First-principles data

| Formula | Symmetry | Case | Method | Remark | Result | observed |
|---|---|---|---|---|---|---|
| Co3Pd | P-3m1 | - | LDA | - | computed bandgap 0.00 eV | - |
| FeLaO3 | R-3c | - | HSE06 | - | largest atomic spin magnetic moment 4.244 μ_B | FeLaO3 (Pnma): ordered moment = 4.6 μB (for Fe) |
| ordered Cd0.25Zn0.75S | P3m1 | -2.4% uniaxial deformation along [1-100] | HSE06@PBE | - | computed direct gap E_g,dir 2.604 eV | Cd0.25Zn0.75S (alloy, P63mc): band gap = 3.2 eV (film, optical absorption) |
| CdSb | Pbca | -1.5% equibiaxial strain in (001) | LDA | - | longest Cd bond length in the first coordination shell 3.001 angstrom; perpendicular strain ε_⊥ along the (001) normal 1.333 % | - |
| Al2O6SiZn | P-3m1 | - | LDA | - | electron effective mass m* 0.45 m₀ | - |
| rock-salt CHf | Fm-3m | - | rSCAN | - | average volume per atom 12.5 A^3/atom | - |
| CTa | R-3m | - | RPBE | - | computed bandgap 0.00 eV | - |
| Co3GeNb3Si2 | P-6 | - | LDA | - | mass density 8.268 g cm⁻³; mean NN distance 2.415 angstrom; a 6.130 angstrom; length of lattice vector c 3.606 angstrom; avg. NN distance at the Nb site (15 neighbors) 2.840 angstrom | - |
| Ag2AsBiK4 | Amm2 | - | PET-MAD-S 1.6+D3(BJ) (machine-learned potential) | without LO-TO splitting | ω_max(Γ) 207 cm^-1 | - |
| stannite Cu2Se4SnZn | - | - | HSE06 | - | computed direct gap E_g,dir 0.476 eV | Cu2Se4SnZn (kesterite, I-4): band gap = 1.0 eV (approximate value) |
| Cu7Ni | Fm-3m | - | PBE | - | DOS within ~0.2 eV of E_F 0.318 states/eV per atom | - |
| MnO | R-3m | - | rigid-ion Morse (force field) | doubtful | average volume per atom 10.9 A^3/atom | MnO (Fm-3m): volume = 10.98 Å³/atom (diffraction) |
| C2NbSiTi2 | P-6m2 | - | r2SCAN | - | mass density 5.407 g cm⁻³; mean NN distance 2.236 angstrom; a 3.107 angstrom; length of lattice vector c 17.69 angstrom; avg. NN distance at the Nb site (3 neighbors) 2.175 angstrom | - |
| AlRu2Ta | P4/mmm | - | PBE | - | frequency of the lowest Γ-point optical mode (negative values denote imaginary frequencies) 133.4 cm^-1 | - |
| Al3As2Sb | I-4m2 | - | HSE06@PBE | - | computed bandgap 1.82 eV | - |
| γ-GaSe | - | - | PBE+D3(BJ) | - | formation energy from the elements -0.56 eV per atom | GaSe (phase not stated): formation enthalpy = -145 kJ/mol (single crystal, 298.15 K, combustion and synthesis calorimetry) |
| CFKO3Sr | P-6m2 | +3% uniaxial deformation along [0001] | PBE+D3(BJ)-ATM | - | electron effective mass m* 0.61 m₀ | - |
| ordered In0.5Ga0.5S0.5Se0.5 | P-6m2 | -3% uniaxial deformation along [1-100] | rSCAN | - | computed bandgap 1.17 eV | - |
| CSi | P-6m2 | +2.4% equibiaxial strain in (0001) | GFN1-xTB (tight binding) | - | E_strained − E_unstrained 32.41 meV atom⁻¹; mean in-plane normal stress in the tension-positive convention 12.88 GPa | - |
| Ag2GePbTe4 | Ama2 | -2.4% equibiaxial strain in (001) | PET-OMat-S (machine-learned potential) | - | average volume per atom 31.8 A^3/atom | - |
| MoNbO8Ti2 | C2/m | -1% equibiaxial strain in (010) | SevenNet-0 (machine-learned potential) | - | E_strained − E_unstrained 2.075 meV atom⁻¹; mean in-plane normal stress in the tension-positive convention -2.891 GPa | - |
| AsCNb2 MAX phase | - | - | PBEsol | - | average volume per atom 14.0 A^3/atom | - |
| alpha-CaF2 | - | - | PBE+U | - | computed bandgap 7.15 eV | optical gap = 11.2 eV (VUV reflectance) |
| Mg2O4Si | P-3m1 | - | r2SCAN | doubtful: it includes the strain energy of another functional's geometry | energy difference ΔE with respect to the I4/mmm phase -48.65 meV atom⁻¹ | - |
| Sn3GeSe8 | P2/m | +2% uniaxial strain along [100] | PBE+D3(BJ) | - | average volume per atom 24.9 A^3/atom | - |
| ordered Sn0.5Ge0.5 | P63mc | - | PBEsol | - | compression modulus 53 GPa | - |
| Hf2InN5Sc2 | R-3m | -2% uniaxial deformation along [11-20] | MACE-MPA-0 (machine-learned potential) | - | E_strained − E_unstrained 5.249 meV atom⁻¹; σ_uniaxial (tensile > 0) -6.295 GPa | - |
| CaHfO6PbTi | I-4 | +2% equibiaxial strain in (110) | LDA | - | E_strained − E_unstrained 10.55 meV atom⁻¹; mean in-plane normal stress in the tension-positive convention 6.682 GPa | - |
| Ga2InO6Sc | R3 | - | SevenNet-l3i5 (machine-learned potential) | - | average volume per atom 11.3 A^3/atom | - |
| HgO4Pb2Pd | P4/mmm | - | LDA | doubtful: it relaxed to a cell whose proportions differ from the given one's by over 8% | formation energy from the elements -0.90 eV per atom | - |
| AlAs4B4Sb | Cm | under +4.5% shear between [010] and [001] | CHGNet 0.3.0 (machine-learned potential) | - | E_strained − E_unstrained 3.920 meV atom⁻¹; τ_shear 1.585 GPa | - |
| zinc-blende CdS | F-43m | - | PBEsol | - | average volume per atom 24.7 A^3/atom | volume = 24.81 Å³/atom (diffraction) |